Simulation summary

Task: estimate the r2SCAN+rVV10 result for BiGaNiIr (Pmn2$_1$) (remark: doubtful: it includes the strain energy of another functional's geometry).
Answer: E$_{form}$ -0.10 eV atom⁻¹

Experimentally, GaN (P63mc) has a formation enthalpy of -100 kJ/mol.
Q: What does revPBE+D3(BJ) give for wurtzite GaN (P63mc) (remark: doubtful: it includes the strain energy of another functional's geometry)?
A: The E$_{form}$ is -0.57 eV atom⁻¹.